Simulation summary

SevenNet-l3i5 (machine-learned potential) gives AuCuF6 [C2] an atomic volume of 13.0 A^3/atom.

GGA-PBEsol predicts that PtNi5Al6 [Cmmm] has an atomic volume of 12.2 A^3/atom.

HSEsol predicts that Au8CuSn2 [C2/m] has an atomic volume of 18.1 A^3/atom.

PET-MAD-S 1.6 (machine-learned potential) predicts that delafossite AlAgO2 [R-3m] has an atomic volume of 11.0 A^3/atom. In the lab, AlAgO2 (P63/mmc) shows a volume of 11.09 Å³/atom (diffraction).

GGA-PBEsol predicts that Fe5As4 [Imm2] has an atomic volume of 13.0 A^3/atom.

HSE predicts that FeMn3ScLuC4 [C2] has an atomic volume of 10.6 A^3/atom.

GGA-PBEsol predicts that BiInZr6 [Pm-3] has an atomic volume of 22.0 A^3/atom.

SevenNet-0 (machine-learned potential) gives AlRh4Mn2Si [P4/mmm] an atomic volume of 13.7 A^3/atom.

HSE12s predicts that NbTa4Te4 [I4/m] has an atomic volume of 21.3 A^3/atom.

EAM (force field) gives Ag3Pd [Pmmn] an atomic volume of 16.4 A^3/atom.

PET-OMAD-S (machine-learned potential) predicts that BeCu2SiSe4 [Amm2] has an atomic volume of 19.4 A^3/atom.

GAM predicts that InZnN [P4/nmm] has an atomic volume of 15.9 A^3/atom.